compound, space group, case, lab value, functional, remark, ω_max(Γ) [cm⁻¹]
lithia, Pnma, "+1% [010] uniaxial strain, lateral dimensions fixed", "unstrained Li2O (antifluorite, Fm-3m): highest zone-centre phonon 520 cm⁻¹ (powder, Raman spectroscopy)", r2SCAN+D4, without LO-TO splitting, 686
cesium gold chloride Cs3Au2Cl, Immm, -, -, MACE-MPA-0+D3(BJ) (machine-learned potential), without LO-TO splitting, 119